Within PBEsol+SOC, cubic MgCoIrSn (space group F-43m, #216) is found to have a density of states within about 0.2 eV of the Fermi level of 0.479 states/eV per atom, a largest spin moment on one atom of 0.359 μB and a largest orbital moment on one atom, in size of 0.007 μB.

monoclinic AgCuZnSnSe4 (space group C2, #5) (C2-ordered) was studied in HSE12, where its calculated band gap equals 1.30 eV. Experimentally, AgCuZnSnSe4 (alloy, I-4) has a band gap of 1.12 eV (film).

tetragonal AuAlS2 (space group P42/m, #84) was studied in r2SCAN meta-GGA, where its formation energy equals -0.80 eV/atom.

tetragonal Bi2MnAlO6 (space group P4/mmm, #123) was studied in SevenNet-0 (machine-learned potential), where its volume equals 11.7 Å³/atom.

monoclinic MgCd2Te3 (space group C2, #5) (+3% [100]/[010] shear strain) was studied in HISS+SOC, where its calculated band gap equals 1.69 eV.

Au3Ag4Zn2In3 (space group P3m1) was studied in r2SCAN meta-GGA, where its volume equals 18.6 Å³/atom.

Within WC, tetragonal Ca4BiS2Cl (space group I4/mmm, #139) is found to have an elastic constant C13 of 16.60 GPa, an elastic constant C33 of 98.46 GPa, an elastic constant C44 of 21.95 GPa, a Poisson's ratio (Hill average) of 0.235, a longitudinal speed of sound in a polycrystal of 4.753 km/s and a transverse speed of sound in a polycrystal of 2.797 km/s.

Within SevenNet-0 (machine-learned potential), BaMnOsO6 (space group P312) is found to have an elastic constant C44 of 26.90 GPa, a Poisson's ratio (Hill average) of 0.349, a longitudinal speed of sound in a polycrystal of 4.491 km/s, a transverse speed of sound in a polycrystal of 2.162 km/s and an elastic Debye temperature of 292.2 K.

rhombohedral KScSeTe (space group R3m, #160) was studied in GGA-PBEsol, where its calculated band gap equals 0.72 eV.

Within GGA-PBEsol, trigonal TiIrCuAl5 (space group P3m1, #156) is found to have a volume of 15.3 Å³/atom.

NpAs2 (space group P4/nmm) was studied in r2SCAN meta-GGA, where its volume equals 21.8 Å³/atom. Experiment gives it a volume of 20.95 Å³/atom (diffraction).

Within HSE06 hybrid DFT, orthorhombic Eu4La4Sb3As (space group Amm2, #38) (remark: doubtful: it includes the strain energy of another functional's geometry) is found to have a formation energy of -0.99 eV/atom.

Within HSE06 hybrid DFT, tetragonal Y4HfN5 (space group I4/m, #87) (remark: doubtful: it includes the strain energy of another functional's geometry) is found to have a formation energy of -1.91 eV/atom.

cubic Hf3AuN (space group Pm-3m, #221) was studied in r2SCAN meta-GGA, where its volume equals 16.9 Å³/atom.

α-cobalt metal (space group P63/mmc, #194) was studied in DFT-LDA, where its volume equals 10.1 Å³/atom. As measured, it has a volume of 11.08 Å³/atom (diffraction).

Within GGA-PBEsol, trigonal RbZnCrF6 (space group P312, #149) is found to have a density of 3.602 g/cm³, a mean distance to the nearest neighbour of 2.026 Å, a lattice constant a of 5.292 Å, a lattice constant c of 6.022 Å and a mean distance from the Zn site to its 6 nearest neighbours of 2.048 Å.

orthorhombic zinc silicon diphosphide (space group Pna21, #33) was studied in MACE-MPA-0 (machine-learned potential), where its volume equals 19.7 Å³/atom.

Within DFT-LDA, Cs2H2Te (space group C2/c) (+2% biaxial strain in the (010) plane, other dimensions held) is found to have a mean electron effective mass of 0.68 m_e.

monoclinic Po3AsP (space group P2/c, #13) (+2.25% equibiaxial strain in (100), other strain components zero) was studied in SCAN+rVV10, where its energy relative to the unstrained cell equals 9.108 meV/atom and its mean in-plane stress, positive in tension equals 2.394 GPa.

Within rev-vdW-DF2, 4Ha-tantalum(IV) selenide is found to have a density of states within about 0.4 eV of the Fermi level of 0.679 states/eV per atom.

trigonal Mn5NiCu4 (space group P3m1, #156) was studied in SevenNet-0 (machine-learned potential) (remark: not the ground state), where its lowest optical phonon at the zone centre (negative if imaginary) equals 38.49 cm⁻¹.

Within GGA-PBEsol, orthorhombic chromium diarsenide (space group Pnnm, #58) (remark: not the ground state; doubtful) is found to have a formation energy of -0.11 eV/atom.

Within r2SCAN meta-GGA, trigonal La3YSc2O9 (space group P3m1, #156) (in the unit cell of La3YLu2O9) is found to have a mean electron effective mass of 1.47 m_e.

Within GGA-PBEsol, tetragonal MnRh2In (space group P4/mmm, #123) (ε_biax = -2% in the (001) plane) is found to have a volume of 14.6 Å³/atom.

cubic TaCu (space group Pm-3m, #221) was studied in SG4, where its calculated band gap equals 0.00 eV.

NiPdZn10 (space group Imm2) was studied in GGA-PBEsol, where its density of states within about 0.4 eV of the Fermi level equals 0.283 states/eV per atom.

Within PET-OMat-S (machine-learned potential), tetragonal CoPtNi2Ag4 (space group I4mm, #107) is found to have a volume of 14.9 Å³/atom.

tetragonal Mn2FeSn (space group P4/mmm, #123) (in the unit cell of Mn2FeGe) was studied in PBEsol+DMFT, where its largest lasting moment of a d shell in the paramagnet equals 1.947 μB and its largest instantaneous moment of a d shell equals 2.594 μB.

Within GGA-PBEsol, Pb3Hg2S4Se (space group I-4m2) is found to have a hole mass (harmonic mean over directions) of 0.797 m_e.

tetragonal Mn7CuO8 (space group P4/mmm, #123) (in the unit cell of Mg7CuO8) was studied in HSE06 hybrid DFT, where its calculated band gap equals 0.00 eV.

Within r2SCAN meta-GGA, Mg3TeSe2 (space group Immm) (-2% biaxial strain in the (010) plane) is found to have a hole mass (harmonic mean over directions) of 0.445 m_e, an energy relative to the unstrained cell of 7.697 meV/atom and a mean in-plane stress, positive in tension of -2.874 GPa.

monoclinic NaGaBi (space group C2/m, #12) was studied in GGA-PBEsol, where its density of states within about 0.2 eV of the Fermi level equals 0.128 states/eV per atom, its shear modulus (Hill average) equals 4.75 GPa, its Young's modulus (Hill average) equals 13.17 GPa, its Poisson's ratio (Hill average) equals 0.386, its longitudinal speed of sound in a polycrystal equals 2.087 km/s and its transverse speed of sound in a polycrystal equals 0.899 km/s.